First-principles data

compound	symmetry	system	theory	remark	calculated Eg [eV]	measured
Cu3PSe4	Pmn2_1	+1% [100] uniaxial strain	HSE06	doubtful: the result may owe much to the strain of another method's geometry	1.12	unstrained Cu3PSe4 (Pmn21): band gap = 1.4 eV (powder, 295 K, diffuse reflectance)
SiO2	Cc	-	WC	-	5.76	SiO2 (phase not stated): band gap = 8.8 eV
MgCu2SiSSe3	Cm	Cm site ordering, fraction of unlike pairs = 50%	GW (G₀W₀@HSE06)	-	2.03	-
LaIr2In2	I4/mmm	-	rev-vdW-DF2	-	0.00	-
BeHg2SSe2	Cmc2_1	-	HSE06	-	1.31	-
RbYO2	R-3m	-	PBEsol	-	3.57	-
SnPt2S4Se2	P3m1	(0001) in-plane biaxial strain of +1.5%, no out-of-plane cell relaxation	r²SCANh	-	1.27	-
BaTiO3	P21/m	-	GLLB-SC	-	6.33	BaTiO3 (perovskite, P4mm): band gap = 3.3 eV (approximate)
MnCr2O8	P-3	FM configuration	HSE06	-	2.88	-
PbSnO3	P4mm	-	r2SCAN	-	1.98	PbSnO3 (Fd-3m): band gap = 2.8 eV (powder, UV-vis diffuse reflectance)
RhAgCuAl5	P3m1	-	MS-PBEl	-	0.00	-
VMoS2Se2	R3m	-	PBEsol+DMFT	-	0.00	-
Zr2SnSiO8	Imm2	lattice parameters set to Ge2SnSiO8 values	PBEsol	-	3.16	-
LiTlO	P6_3mc	-	rVV10	-	1.39	-
RbMgCrCl6	P312	-	M08-HX	-	7.02	-
Na3Ca3Sb2Bi	P-62m	on the lattice of Na3Sr3Sb2Bi	rVV10+U+SOC	-	0.18	-
bismite (Bi2O3)	-	-	LDA	-	2.24	band gap = 2.8 eV (α, monoclinic)
LaPt2GeSb	P4/nmm	-	HSE06	-	0.00	-
MoPt3	Pm-3m	(001) biaxial strain, ε = -0.75%	AM05	-	0.00	-
KBaAs	P-62m	lattice parameters set to KBaSb values	MN12-SX	-	0.85	-
La3FeSn	P4mm	-	PBEsol	-	0.00	-
CsHAs2MoO9	P2_1/c	-	HSE06	-	5.00	-
MnAu2Ag6	P-1	uniaxially strained by +2% along [100], zero transverse strain	HISS	-	0.00	-
CClSb	I4mm	-	HSE06+D3	-	3.10	-